CuAu-I-type Ga2AsSb; DFT (PBEsol); bulk modulus B 59 GPa
Na2O (Pn-3m, No. 224); PET-OMAD-S+D3(BJ) (machine-learned potential); bulk modulus B 36 GPa; vs expt.: Na2O (Fm-3m): bulk modulus 55.6 GPa (synchrotron powder X-ray diffraction in a diamond anvil cell)
Ni4HgGe (P-6m2, No. 187); PET-OMat-S (machine-learned potential); bulk modulus B 158 GPa
La2MnAlO6 (P4/mmm, No. 123); MACE-MPA-0 (machine-learned potential); bulk modulus B 174 GPa
InGa5P3As3 (P3m1); PET-OMat-S+D3(BJ) (machine-learned potential); bulk modulus B 69 GPa
Ti2CoCu (P4/mmm, No. 123); PET-OMat-S (machine-learned potential); bulk modulus B 147 GPa
CuO (P42/mmc, No. 131); DFT (PBEsol); bulk modulus B 164 GPa
Na2BiAsSnS6 (P3, No. 143); MACE-MPA-0 (machine-learned potential); bulk modulus B 27 GPa
ErHgSn (F-43m, No. 216); SevenNet-0 (machine-learned potential); bulk modulus B 62 GPa
K3Na2Br5 (I4/mmm, No. 139); PET-MAD-S 1.6 (machine-learned potential); bulk modulus B 17 GPa
TiTaN2 (R-3m, No. 166); MACE-MPA-0 (machine-learned potential); bulk modulus B 270 GPa
L12 MnNi3; MEAM (force field); bulk modulus B 175 GPa